Simulation summary

Co3Fe [Pm-3m]
functional: r2SCAN
volume: 11.0 Å³ per atom

ZrCl₄ (zirconium(IV) chloride) [P2/c, monoclinic], ε_[100] = -3%, uniaxial
functional: optB88-vdW
volume: 25.6 Å³ per atom
experiment: unstrained ZrCl4 (P2/c): volume 27.82 Å³/atom (diffraction)

CuZn₂GaS₄ [I4̄2m, tetragonal], ε_[001] = -1%, uniaxial
functional: r2SCAN
volume: 19.0 Å³ per atom
experiment: unstrained CuZn2GaS4 (I-42m): volume 19.03 Å³/atom (299 K, diffraction)

ScGaO₃ [R32, rhombohedral], -2.4% biaxial strain parallel to (0001)
functional: SevenNet-l3i5 (machine-learned potential)
volume: 10.7 Å³ per atom

ordered Zn₀.₅Cd₀.₅Se [P3m1, trigonal]
functional: Stillinger-Weber (force field)
volume: 25.1 Å³ per atom

PtRu₃ [R3̄m, rhombohedral], ε_[11̄00] = -4.5%, uniaxial
functional: MACE-MPA-0 (machine-learned potential)
volume: 14.1 Å³ per atom

Cu₃TaSe₂Te₂ [Cmm2, orthorhombic]
functional: PET-OMat-S (machine-learned potential)
volume: 25.2 Å³ per atom

CoNi3Cu8 [Pm-3m]
functional: SevenNet-l3i5 (machine-learned potential)
volume: 13.6 Å³ per atom

SiO₂ (silicon dioxide) [I4̄2d, tetragonal]
functional: LDA
volume: 14.7 Å³ per atom
experiment: SiO2 (P3121): volume 12.56 Å³/atom (diffraction)

ZrTiSi4 [F222], +2.4% uniaxial strain along [100]
functional: PBE
volume: 15.8 Å³ per atom

Na3SbO4 [P-43n], -2% biaxial strain in the (111) plane
functional: PW91
volume: 15.7 Å³ per atom
experiment: unstrained Na3SbO4 (P2/c): volume 12.21 Å³/atom (diffraction)

InGa₂P₃ [I4̄m2, tetragonal], ε_[100] = -2.4%, uniaxial
functional: r2SCAN
volume: 21.7 Å³ per atom